Within DFT-HSE06, a tetragonal LiFeCl4(100) slab [I-4] (8.4 Å thick film) is found to have a maximum local spin moment of 3.862 Bohr magnetons. monoclinic CuMnSeTe [Cm] was studied in HISS, where its maximum local spin moment equals 4.404 Bohr magnetons. Within DFT-HSE06, an orthorhombic Ti2VO6(001) slab [Pnnm] (12.4 Å thick film) is found to have a maximum local spin moment of 0.816 Bohr magnetons. Within DFT-PBEsol, tetragonal GdOCl [P4/nmm] is found to have a maximum local spin moment of 6.853 Bohr magnetons. S substituting for Cl in Sr2HFCl2 [P-4m2] (1 in 16) was studied in DFT-PBEsol (remark: doubtful: two programs disagree under PBEsol), where its maximum local spin moment equals 0.538 Bohr magnetons. Within HISS, cubic Sr2Ir2O7 [Fd-3m] is found to have a maximum local spin moment of 1.066 Bohr magnetons. CaMnOS [Cmc21] was studied in DFT-r2SCAN (remark: not the ground state), where its maximum local spin moment equals 4.057 Bohr magnetons. A neutral N vacancy (VN) (site 1 of 3) in tetragonal Ga2AlN3 [P-4m2] (calculated in a cell of 48 atoms) was studied in DFT-r2SCAN, where its maximum local spin moment equals 0.056 Bohr magnetons. Sr3NiIrO6 [R-3c] was studied in DFT (LDA) (remark: doubtful: the moment doesn't fit the electron count, so bands are partly filled on this k-mesh), where its maximum local spin moment equals 1.470 Bohr magnetons. Experimentally, it has an ordered moment of 1.5 μB (rhombohedral chain structure (K4CdCl6-type), for Ni, 2 K, neutron powder diffraction). monoclinic VOF2 [P21/c] was studied in r2SCAN+D3(BJ), where its maximum local spin moment equals 0.818 Bohr magnetons. Within MS0, the (11-20) surface of Cs2NaMnH6 [P-3m1] (12.4 Å film) is found to have a maximum local spin moment of 1.960 Bohr magnetons. Within DFT-r2SCAN, CuSiF6 [P-1] is found to have a maximum local spin moment of 0.826 Bohr magnetons.